DFT results

| Crystal | Symmetry | Case | Theory | Remark | Result | experimental value |
|---|---|---|---|---|---|---|
| Au2 Co1 Ni2 | I4mm, #107 | same cell size and shape as CoPd2Ni2 | HSE12 | - | calculated band gap 0.00 eV | - |
| Br2 Cl2 K2 Mg1 | I4/mmm, #139 | - | LDA | - | direction-averaged hole mass mh (harmonic mean) 1.508 m0 | - |
| C7H6BrN3O4S2 | P1, #1 | - | rVV10 | doubtful: the cell isn't fully relaxed; without LO-TO splitting | highest-frequency Γ mode without LO–TO splitting 3363 cm-1 | - |
| MnP-type PdSi | Pnma, #62 | P = 4.5 GPa | r²SCAN | - | a-axis length 5.529 Å; length of lattice vector b 3.426 Å; c 6.089 Å; calculated density 7.746 g/cm^3; mean NN distance 2.425 Å; shortest Pd–X distance (X in the first shell) 2.425 Å | PdSi (MnP type, Pnma) at ambient pressure: density 7.693 g/cm³ (X-ray density); PdSi (Pnma): a = 5.617, b = 3.391, c = 6.153 Å (diffraction, on the paper's own axes) |
| Lu6 O12 W1 | R-3, #148 | - | HSE06 | - | calculated band gap 4.44 eV | - |
| Hg1 K1 O1 | C2/m, #12 | - | PBEsol | - | calculated band gap 0.91 eV | - |
| Ca2 Cr1 O6 Ta1 | C2/m, #12 | - | PBEsol | - | volume per atom 11.4 Å³/atom | - |
| cubic perovskite NaNbO3 | - | - | SCAN0 | - | volume per atom 12.0 Å³/atom | volume 12.24 Å³/atom (diffraction) |
| Al5 Pb1 Ru6 | Cmmm, #65 | - | SCAN | - | mean density of states in a window of roughly ±0.4 eV centred on EF 0.697 states/eV per atom | - |
| N1 O1 V1 Y1 | P4/mmm, #123 | - | PBEsol+DMFT | - | maximum long-time d-shell magnetic moment in the paramagnetic phase 2.831 Bohr magnetons; largest instantaneous d-electron local moment 2.934 Bohr magnetons | - |
| 1T-TiS2 | - | applied [1-100]–[11-20] shear of +3% | r²SCAN | - | mean density of states in a window of roughly ±0.2 eV centred on EF 0.074 states/eV per atom | - |
| Fe5 Ga1 | P4/mmm, #123 | - | AM05 | - | mean density of states in a window of roughly ±0.2 eV centred on EF 0.807 states/eV per atom; spin polarisation of the electronic states near the Fermi level -44.07 %; maximum site-projected spin moment 2.518 Bohr magnetons | - |
| Cl6 Li2 Rb1 Y1 | R-3, #148 | same cell size and shape as RbLi2BiCl6 | PBEsol | - | bulk modulus K 14 GPa | - |
| F3 Ni1 O1 | C2/m, #12 | - | r2SCAN+rVV10 | - | volume per atom 12.1 Å³/atom | - |
| Fe3Pt2Ni | C2/m | at 6 GPa | EAM (force field) | - | volume per atom 11.7 Å³/atom | - |
| Mg1 O3 Sn2 | Pmn21, #31 | - | r2SCANh | - | calculated band gap 2.11 eV | - |